Calculated properties

Within HSE06, GeBi4Te7 (space group #164) (under +3% shear between [1-100] and [0001]) is found to have a theoretical lowest direct bandgap of 0.935 eV. When unstrained GeBi4Te7 (P-3m1) is measured, the band gap is 0.21 eV (powder, temperature dependence of resistivity in the intrinsic region).
FeIn (space group #191) was studied in PBEsol, where its lowest q = 0 optical phonon frequency ν_opt (minus sign if imaginary) equals 71.65 cm⁻¹.
CsKTa2O6 (space group #225) was studied in LDA (remark: doubtful: the cell and its end members may not have kept one structure), where its excess enthalpy over a mechanical mixture of Pm-3m KTaO3 and Pm-3m CsTaO3 equals 14.59 meV/atom.
Within HSE06@PBE, defect chalcopyrite CdAl2Te4 is found to have a theoretical energy band gap of 2.39 eV.